Computed values

We ran DFT-HSE06 on Mg4InGaP2N8 (space group Pm) and found that its calculated energy band gap is 3.63 eV.

When RbHS (space group Cmcm) (under biaxial strain of -1% in the (001) plane) is calculated with RS-DDH, the calculated energy band gap is 5.65 eV.

When InAlGaP2Sb (space group Cm) is calculated with DFT-PBEsol, the calculated energy band gap is 0.00 eV.

When NbIrCuAl (space group F-43m) is calculated with GW (G0W0@HSE06) (remark: doubtful: the gap is so narrow that the bands may be crossed or inverted), the calculated energy band gap is 0.13 eV.

We ran DD-r2SCANH on Cs2Pt3Se4 (space group Fmmm) and found that its calculated energy band gap is 2.50 eV.

When CsRbH2I4 (space group I422) is calculated with DFT (LDA), the calculated energy band gap is 3.68 eV.

When CuGaSeS (space group Cc) is calculated with r2SCAN+D3(BJ), the calculated energy band gap is 0.91 eV. When CuGaSeS (I-42d) is measured, the band gap is 2.08 eV (experimental value quoted from Samanta).

When SnPtO4 (tin platinum oxide) (space group Fdd2) is calculated with DFT-PBEsol, the calculated energy band gap is 0.76 eV.

We ran DFT-r2SCAN on intermetallic Co2NiAl (space group P4/mmm) (under 3 GPa pressure) and found that its calculated energy band gap is 0.00 eV.

We ran DFT-HSE06 on Ga2Al3P2As3 (space group R3m) (fixed In2Al3P2As3 cell) and found that its calculated energy band gap is 1.62 eV.

When RbSnInBr6 (rubidium tin indium bromide) (space group P312) is calculated with DFT-HSE06, the calculated energy band gap is 2.95 eV.

When Sb2Se2Te (space group R3m) ([0001] axis strained uniaxially by -1%) is calculated with r2SCANh, the calculated energy band gap is 0.68 eV.

We ran HISS on Rh10SnPb (space group C2/m) and found that its calculated energy band gap is 0.00 eV.

When Mg2Cd3S5 (magnesium cadmium sulfide) (space group Imm2) (under biaxial strain of -1% in the (100) plane) is calculated with DFT-HSE06, the calculated energy band gap is 2.84 eV.

When Y3IrZn2 (space group P4/mmm) is calculated with DFT-PBEsol, the calculated energy band gap is 0.00 eV.

We ran DFT-HSE06 on vacancy-ordered double perovskite Rb2SnBr6 (space group Fm-3m) and found that its calculated energy band gap is 2.57 eV.